Ga3P2As (I-4m2) was studied in PET-OMat-S (machine-learned potential), where its energy of formation equals -0.38 eV/atom.
LaSnPb2 (P4/mmm) was studied in r²SCAN, where its energy of formation equals -0.56 eV/atom.
Within PET-OMat-S (machine-learned potential), IrRhAg2 (P3m1) is found to have an energy of formation of 0.16 eV/atom.
the sodium nitride NaN₃ (C2/m, no. 12) was studied in rSCAN (remark: doubtful: it includes the strain energy of another functional's geometry), where its energy of formation equals -0.13 eV/atom. In the lab, NaN3 (R-3m) shows a formation enthalpy of 21.3 kJ/mol (at 298 K).